Computed values

Within LDA, CdAgTlS2 in P2/c, #13 is found to have a calculated band-gap energy of 0.9 eV.

Within HSE06+D3(BJ), Sn3VS7Se in P3m1, #156 (-3% (0001) biaxial strain) is found to have a magnetic moment of 0.1 μ_B/atom.

AuCu7 in P-6m2, #187 was studied in SevenNet-l3i5 (machine-learned potential), where its formation enthalpy equals 0.0 eV atom⁻¹.

PdPt2Co5 in R3m, #160 (FM) was studied in GGA-PBEsol, where its cell length a equals 2.624 angstrom, its length of lattice vector c equals 49.91 angstrom, its density ρ equals 13.25 g cm⁻³ and its mean nearest-neighbour distance equals 2.504 angstrom.

Within r²SCAN, Ti5MoCo4 in P4/mmm (+1.5% biaxial strain in the (001) plane) is found to have a density of electronic states g(E) within roughly 0.2 eV on either side of the Fermi level of 0.980 states/eV per atom, a strain energy Es of 6.098 meV per atom and an average of the two in-plane principal stresses (tension taken as positive) of 5.381 GPa.

ZnSe2 in Fm-3m, #225 was studied in r²SCAN, where its mean atomic volume equals 21 Å³/atom.

Sb2Ga2Se3Te3 in P2/m (+5.4% shear strain between [010] and [100]) was studied in r²SCAN+D3(BJ), where its density of electronic states g(E) within roughly 0.2 eV on either side of the Fermi level equals 0.327 states/eV per atom, its strain energy Es equals 7.213 meV per atom and its shear stress component equals 1.546 GPa.

Within r²SCAN, Hg2Cd2MgSe5 in I-4m2, #119 is found to have a mean atomic volume of 29 Å³/atom.

CuGeOS in P4/nmm was studied in r²SCAN+rVV10, where its cell length a equals 3.415 angstrom, its length of lattice vector c equals 12.13 angstrom, its density ρ equals 4.323 g cm⁻³ and its mean nearest-neighbour distance equals 2.183 angstrom.

Within bond-order (force field), ZnTe in P63mc (+2% biaxial strain in the (0001) plane, other dimensions held) is found to have a strain energy Es of 8.324 meV per atom and an average of the two in-plane principal stresses (tension taken as positive) of 2.262 GPa.

C5N4 in R3c, #161 (+6.75% [1-100]/[11-20] shear strain) was studied in rev-vdW-DF2, where its calculated lowest direct bandgap equals 5.583 eV.

Ga3Co4Ru in P4/mmm, #123 was studied in PET-OMat-S (machine-learned potential), where its bulk modulus K equals 181 GPa.

AlCr3 in Pm-3n, #223 was studied in r²SCAN, where its density of electronic states g(E) within roughly 0.2 eV on either side of the Fermi level equals 0.685 states/eV per atom, its G_VRH equals 127.5 GPa, its modulus of elasticity (Hill average) equals 322.5 GPa, its c11 equals 432.5 GPa, its c12 equals 127.2 GPa and its c44 equals 113.0 GPa.

Within r²SCAN, Ni4Sn3Sb in Pmm2 is found to have a density of electronic states g(E) within roughly 0.4 eV on either side of the Fermi level of 0.457 states/eV per atom.

Within rev-vdW-DF2, SrGe2I6 in C2/m, #12 is found to have a mean atomic volume of 39 Å³/atom.

MoSrPO2 in P4/mmm, #123 was studied in PET-OMAD-S (machine-learned potential), where its lowest zone-center optical phonon frequency (negative if imaginary) equals -100.7 cm^-1.

NbLi3O4 in I-42m, #121 was studied in GGA-PBEsol, where its static dielectric constant ε0 equals 6. As measured, NbLi3O4 (phase not stated) has a static permittivity of 15.8 (ceramic, at microwave frequency, sintered at 930 °C for 2 h).

alpha-ThSi2-type LaSi2 was studied in r²SCAN, where its lowest zone-center optical phonon frequency (negative if imaginary) equals 106.5 cm^-1.

Within HSE, InPd2Zn in Fm-3m, #225 is found to have a density of electronic states g(E) within roughly 0.2 eV on either side of the Fermi level of 0.291 states/eV per atom and a mean magnitude of the group velocity on the Fermi surface of 12.32 10⁵ m/s.

Zr2C3 in Cmcm, #63 was studied in r²SCAN, where its density ρ equals 6.105 g cm⁻³, its mean nearest-neighbour distance equals 1.950 angstrom, its cell length a equals 3.200 angstrom, its b equals 22.09 angstrom, its length of lattice vector c equals 3.363 angstrom and its average first-shell bond length around the C site equals 1.986 angstrom.

BiCu2Sr2Sb in P-4m2, #115 (keeping the Ca2Cu2BiSb lattice) was studied in r²SCAN, where its bulk modulus K equals 80 GPa.

AlZn2Ni in P6_3/mmc, #194 was studied in OFR2, where its density of electronic states g(E) within roughly 0.2 eV on either side of the Fermi level equals 0.251 states/eV per atom.

Within B1WC, GaIn6P4As3 in R3m, #160 is found to have a calculated band-gap energy of 0.8 eV.

Within LDA, Al5GaP4Sb2 in Cm, #8 (remark: doubtful: it includes the strain energy of another functional's geometry) is found to have a formation enthalpy of -0.4 eV atom⁻¹.

Within LDA, C15 Cr2Zr (remark: without LO-TO splitting) is found to have a top zone-centre optical mode of 362 cm^-1.

Within r²SCAN, Fe2Hf in Fd-3m, #227 is found to have a magnetic moment of 1.2 μ_B/atom. Experiment gives it a saturation moment per atom of 1.12 μB (4.2 K, saturation magnetization).

Within PET-OMat-S (machine-learned potential), OsMg6S6O2 in I4/mmm, #139 is found to have a G_VRH of 44.64 GPa, a modulus of elasticity (Hill average) of 111.1 GPa, a c11 of 130.3 GPa, a c12 of 41.13 GPa, a c13 of 32.25 GPa and a c33 of 184.4 GPa.

InAgTe2 in Amm2, #38 was studied in HSE, where its calculated band-gap energy equals 0.0 eV. Measurements on InAgTe2 (chalcopyrite, I-42d) find a band gap of 0.96 eV.

AlCuPt2 in Pmmm, #47 was studied in LDA, where its mean atomic volume equals 13 Å³/atom.

CH2P4 in P1, #1 was studied in HSE12s, where its calculated lowest direct bandgap equals 2.193 eV.

IrNiZr4Ge2Si2 in Cm, #8 was studied in r²SCAN+rVV10 (remark: doubtful: it includes the strain energy of another functional's geometry), where its formation enthalpy equals -1.0 eV atom⁻¹.

Within LAK, Zn8S5Se2Te in P3m1, #156 is found to have a photon energy at which the absorption coefficient reaches 10 μm⁻¹ of 3.831 eV, a reflectance R at λ = 589 nm of 18.60 %, a refractive index at 589 nm of 2.517, an optical constant k at λ = 589 nm of 0.006, a refractive index at 193 nm of 2.774 and an optical constant k at λ = 193 nm of 2.095.